DFT results

tetragonal ScHfN2 (P4/mmm, No. 123)
functional: PBEsol
volume: 11.2 Å³ per atom

V3Te2 (I4/mmm)
functional: rVV10
volume: 20.0 Å³ per atom

hexagonal ZrNbW2N4 (P-6m2, No. 187)
functional: MACE-MPA-0 (machine-learned potential)
remark: doubtful: it relaxed to a cell whose proportions differ from the given one's by over 8%
volume: 10.8 Å³ per atom

cubic NbAg (Pm-3m, No. 221)
functional: PET-OMAD-S (machine-learned potential)
volume: 17.4 Å³ per atom

orthorhombic TiRuSi (Pnma, No. 62)
functional: r²SCAN+SOC
volume: 14.4 Å³ per atom
lab value: TiRuSi (Ima2): volume = 14.16 Å³/atom (diffraction)

monoclinic Ta3Te5Se (Cm, No. 8)
functional: HSE06+D3(BJ)
volume: 23.4 Å³ per atom

tetragonal LaY2Ag3 (P4/mmm, No. 123)
functional: PET-OMat-S (machine-learned potential)
volume: 25.5 Å³ per atom

tetragonal Ti2MoP2 (P4/mbm, No. 127)
functional: PBEsol
volume: 13.8 Å³ per atom

orthorhombic Co3Ni (Pmmn, No. 59)
functional: MACE-MPA-0 (machine-learned potential)
volume: 10.9 Å³ per atom

RbHgBr3 (C2/m)
functional: r²SCAN
volume: 37.2 Å³ per atom

CoTeI (P21/m)
functional: r²SCAN+rVV10
volume: 26.1 Å³ per atom

monoclinic NbMoS2Se2 (C2/m, No. 12)
functional: r²SCAN+D3(BJ)
volume: 20.0 Å³ per atom

tetragonal KAgC2 (P4/mmm, No. 123)
functional: r²SCAN+rVV10
volume: 23.3 Å³ per atom

hexagonal ScAuIn (P63/mmc, No. 194)
functional: r²SCAN
volume: 20.2 Å³ per atom

Li4Si2Se5S (Cm)
functional: LDA
volume: 21.3 Å³ per atom

rhombohedral Li4BaBi2 (R-3m, No. 166)
functional: PBEsol
volume: 25.3 Å³ per atom

tetragonal CdZn2HgTe4 (I-4, No. 82)
functional: WC
volume: 31.1 Å³ per atom

VCr3Mo2Ge2 (C2)
functional: MACE-MPA-0 (machine-learned potential)
volume: 13.5 Å³ per atom

hexagonal Zr6GeBi2 (P-62m, No. 189)
functional: r²SCAN
volume: 22.7 Å³ per atom

tetragonal TaTi6Nb5Al12 (I4mm, No. 107)
functional: PET-OMAD-S (machine-learned potential)
volume: 16.1 Å³ per atom

Ag4Zn4In3Ga (P3m1)
functional: r²SCAN
volume: 18.3 Å³ per atom

orthorhombic CePdIn4 (Cmcm, No. 63)
functional: PET-OMat-S (machine-learned potential)
volume: 24.6 Å³ per atom

RbAgO2 (Pmmm)
functional: vdW-DF-C09
volume: 17.0 Å³ per atom

cubic Li8Be4SnGe3 (P-43m, No. 215)
functional: r²SCAN
volume: 12.8 Å³ per atom